r²SCAN run on Zn2Fe8Nb2Sc3 (I-4, no. 82) finished: shear modulus of elasticity = 63 GPa, Young's modulus = 162 GPa
r2SCAN+U+rVV10 run on Cu4CaO6 (P-1, no. 2) finished: shear modulus of elasticity = 29 GPa, Young's modulus = 77 GPa
r²SCAN run on Al2Pt5La (I4/mmm, no. 139) finished: shear modulus of elasticity = 46 GPa, Young's modulus = 125 GPa
r²SCAN run on Sn2CaAs2 (R-3m, no. 166) finished: shear modulus of elasticity = 33 GPa, Young's modulus = 81 GPa
r2SCAN+rVV10 run on MnMgGeTe3 (Pmn2_1, no. 31) finished: shear modulus of elasticity = 18 GPa, Young's modulus = 44 GPa
r2SCAN+rVV10 run on PbPt2RaFr3Sb3 (Pm, no. 6) finished: shear modulus of elasticity = 9 GPa, Young's modulus = 23 GPa
r²SCAN run on Ni2MgH3 (Cmce, no. 64) finished: shear modulus of elasticity = 63 GPa, Young's modulus = 163 GPa
r2SCAN+rVV10 run on AgLuCaTe3 (Pnma, no. 62) finished: shear modulus of elasticity = 21 GPa, Young's modulus = 53 GPa
r2SCAN+rVV10 run on orthorhombic BiSbSe3 (Pnma, no. 62) finished: shear modulus of elasticity = 15 GPa, Young's modulus = 39 GPa
r²SCAN run on CuCoFe2 (P4/mmm, no. 123) finished: shear modulus of elasticity = 62 GPa, Young's modulus = 167 GPa
r²SCAN run on AlFe2B2 (I4_1/amd, no. 141) finished: shear modulus of elasticity = 156 GPa, Young's modulus = 382 GPa [measured: AlFe2B2 (Cmmm): shear modulus = 107.7 GPa (298 K, mechanical resonance), Young's modulus = 264.5 GPa (298 K, mechanical resonance)]
r2SCAN+U run on langbeinite-type Mo3Ni2Cs2O12 finished: shear modulus of elasticity = 32 GPa, Young's modulus = 79 GPa